Calculations on Ta2Pd (P4/nmm) with HSEsol+SOC yield a calculated E_gap of 0.00 eV.

Calculations on HfZrO4 (Pmn21) with DFT-r2SCAN yield a ⟨ε∞⟩ of 5.539 and a long-wavelength refractive index n∞ averaged over polarisation directions of 2.354.

With PET-MAD-S 1.6+D3(BJ) (machine-learned potential), we obtain for SrIn2O4 (Pnma) (-1.2% uniaxial strain along [001]) an average volume per atom of 13.1 Å³/atom. Measurements on unstrained SrIn2O4 (Pnma) find a volume of 13.10 Å³/atom (diffraction).

Calculations on Zr2CN (P3m1) (on the lattice of Ti2CN) with DFT-r2SCAN yield a room-temperature resistivity of 8.5 μΩ-cm.